First-principles data

compound & symmetry & case & functional & remark & result & experiment \\
\hline
MgInAl & P4/nmm, tetragonal & - & SevenNet-0 (machine-learned potential) & doubtful: it relaxed to a cell whose proportions differ from the given one's by over 8% & enthalpy of formation 0.0 eV atom⁻¹ & - \\
MgIrO4 & Pnc2, orthorhombic & - & r2SCAN+rVV10 & - & density of states within about 0.4 eV of the Fermi energy 0.657 states/eV per atom & - \\
HfTi2C2N & P3m1 & neutral N-on-C antisite (next to 6 Ti), 54-atom cell & r²SCAN & - & density of states within about 0.4 eV of the Fermi energy 0.225 states/eV per atom & - \\
HfRh2Ga & I4/mmm, tetragonal & Ni substituting for Rh (NiRh), 1 in every 16 substituted & BEEF-vdW & - & density of states within about 0.4 eV of the Fermi energy 0.353 states/eV per atom & - \\
Hf2ZrTiSe8 & C2/m & sheet, 2 layers & rVV10 & - & electron band mass 0.39 mₑ & - \\
Ni3Sn2Sb & Cmcm & (100) surface, 17.7 Å film & EV93 & - & vacuum work function 4.0 eV & - \\
LiH3O2 & C2/m, monoclinic & - & rev-vdW-DF2 & - & V/N 8 A^3/atom & volume 7.59 Å³/atom (diffraction) \\
Zn3Al2Sn3N8 & P-4 & neutral Sn vacancy (site 2 of 2), 32-atom cell, from the pure elements & HSE & doubtful: it includes the strain energy of another functional's geometry & formation energy E_f 7.1 eV & - \\